Simulation summary

At the DFT (PBEsol) level, Ga$_2$AlN$_3$ (P3m1) (ε$_{biax}$ = +2% in the (0001) plane) shows a volume of 11.4 Å³/atom.
According to MS2, MgZnSSe (P3m1) (at 6 GPa) has a volume of 20.9 Å³/atom.
At the DFT (PBEsol) level, TiZrVC$_2$ (R3m) shows a volume of 12.2 Å³/atom.
Experimentally, ZnO (P63mc) at ambient pressure has a volume of 11.80 Å³/atom (diffraction). At the DFT (PBEsol) level, ZnO (F-43m) (at 9 GPa) shows a volume of 11.2 Å³/atom.
Experiment gives unstrained Al4C3 (R-3m) a volume of 11.42 Å³/atom (diffraction). At the DFT (PBE) level, rhombohedral Al$_4$C$_3$ (ε$_{biax}$ = +1% in the (0001) plane) shows a volume of 11.9 Å³/atom.
In experiments on IrO2 (P42/mnm), the volume is 10.68 Å³/atom (diffraction). According to DFT (PBEsol), rutile IrO$_2$ has a volume of 10.6 Å³/atom.
In experiments on KZnF3 (Pm-3m) at ambient pressure, the volume is 13.29 Å³/atom (diffraction). At the DFT (PBEsol) level, perovskite KZnF$_3$ (Pm$\bar{3}$m) (at 12 GPa) shows a volume of 11.9 Å³/atom.
When unstrained LaB6 (Pm-3m) is measured, the volume is 10.26 Å³/atom (diffraction). According to SevenNet-0 (machine-learned potential), LaB$_6$ (Pm$\bar{3}$m) (uniaxial strain ε = +3% along [001]) has a volume of 10.4 Å³/atom.
Experimentally, CdF2 (Fm-3m) at ambient pressure has a volume of 13.03 Å³/atom (diffraction). According to DFT-LDA, fluorite CdF$_2$ (at 10 GPa) has a volume of 11.6 Å³/atom.
Measurements on unstrained Rb2Se (Fm-3m) find a volume of 42.97 Å³/atom (diffraction). At the DFT (PBEsol) level, antifluorite Rb2Se (Fm-3m) (+2.4% biaxial strain in the (001) plane) shows a volume of 43.1 Å³/atom.
According to PET-MAD-S 1.6 (machine-learned potential), TaVC (P3m1) has a volume of 12.4 Å³/atom.
At the PET-OMAD-S (machine-learned potential) level, Li$_2$CuSb (P6$_3$/mmc) shows a volume of 17.7 Å³/atom.